C6H6BrCuNO4 (P21/c): calculated and measured properties

Volume
- calculated, r2SCAN+rVV10: 10.86 Å³/atom
- lab: 11.38 Å³/atom (173 K, diffraction)